First-principles data

GGA-PBE gives zinc silicon nitride [P3m1] (under biaxial strain of +2% in the (10-10) plane, other dimensions fixed) a directionally averaged hole effective mass (harmonic mean) of 0.477 m_e, a strain energy per atom of 10.07 meV atom⁻¹ and a mean in-plane stress σ<sub>∥</sub> (positive = tensile) of 7.232 GPa.

AM05 predicts that delafossite RhCuO<sub>2</sub> has a directionally averaged hole effective mass (harmonic mean) of 1.947 m_e.

r²SCAN gives zinc-blende TiC [F-43m] (remark: doubtful) a directionally averaged hole effective mass (harmonic mean) of 0.912 m_e.

PBE+rVV10L predicts that AlBNAs [R3m] (remark: doubtful: the gap is so narrow that the bands may be inverted) has a directionally averaged hole effective mass (harmonic mean) of 0.306 m_e.

r2SCAN+D3(BJ) gives berndtite (tin disulfide) [P-3m1] a directionally averaged hole effective mass (harmonic mean) of 0.837 m_e.

DFT-LDA predicts that cubic boron nitride ((001) biaxial strain, ε = -2%) has a directionally averaged hole effective mass (harmonic mean) of 0.507 m_e.

As measured, InP (F-43m) has a hole mass of 0.6 m_e (298 K, density-of-states). PBE+D3 predicts that indium phosphide has a directionally averaged hole effective mass (harmonic mean) of 0.124 m_e.

GGA-PBEsol gives NaInO2 [R-3m] (-2.25% uniaxial strain along [0001]) (remark: doubtful) a directionally averaged hole effective mass (harmonic mean) of 1.450 m_e.

In experiments on SnO2 (P42/mnm), the shear modulus is 101.8 GPa (cassiterite (rutile structure), 298 K, isotropic average), the Young's modulus is 263 GPa (298 K), the C11 is 262 GPa (single crystal, ultrasonic pulse superposition) and the C12 is 177.2 GPa (single crystal). GGA-PBEsol predicts that cassiterite (tin dioxide) has a directionally averaged hole effective mass (harmonic mean) of 1.415 m_e, an arithmetic mean of the Voigt and Reuss shear moduli of 86.82 GPa, a polycrystalline Young's modulus (Hill) of 226.1 GPa, an elastic stiffness constant C<sub>11</sub> of 226.7 GPa and an elastic stiffness constant C<sub>12</sub> of 162.1 GPa.

GGA-PBEsol gives ordered Sc<sub>0.5</sub>Al<sub>0.5</sub>N [P3m1] ((0001) biaxial strain, ε = -4.5%) a directionally averaged hole effective mass (harmonic mean) of 1.569 m_e, an arithmetic mean of the Voigt and Reuss shear moduli of 56.46 GPa, a polycrystalline Young's modulus (Hill) of 154.6 GPa, an elastic stiffness constant C<sub>11</sub> of 311.7 GPa and an elastic stiffness constant C<sub>12</sub> of 147.4 GPa.

Experiment gives TiO2 (anatase, I41/amd) at ambient pressure a hole mass of 0.8 m_e. GGA-PBE predicts that anatase titanium dioxide (at 2.5 GPa) has a directionally averaged hole effective mass (harmonic mean) of 1.470 m_e.

mBJ predicts that K3AuO [Pm-3m] (-1.5% biaxial strain in the (001) plane, other dimensions held) (remark: doubtful) has a directionally averaged hole effective mass (harmonic mean) of 2.117 m_e.

GGA-PBEsol gives AlYN<sub>2</sub> [P3m1] a directionally averaged hole effective mass (harmonic mean) of 1.902 m_e, an arithmetic mean of the Voigt and Reuss shear moduli of 42.51 GPa, a polycrystalline Young's modulus (Hill) of 115.7 GPa, an elastic stiffness constant C<sub>11</sub> of 199.9 GPa and an elastic stiffness constant C<sub>12</sub> of 92.71 GPa.

r2SCAN+D3(BJ) gives CaBe2P2 [P-3m1] a directionally averaged hole effective mass (harmonic mean) of 0.276 m_e.

LDA (VWN) gives zinc-blende aluminum phosphide ((001) biaxial strain, ε = -1.5%) a directionally averaged hole effective mass (harmonic mean) of 0.344 m_e.

GGA-PBE predicts that Al<sub>2</sub>RuTi [F-43m] has a directionally averaged hole effective mass (harmonic mean) of 0.612 m_e.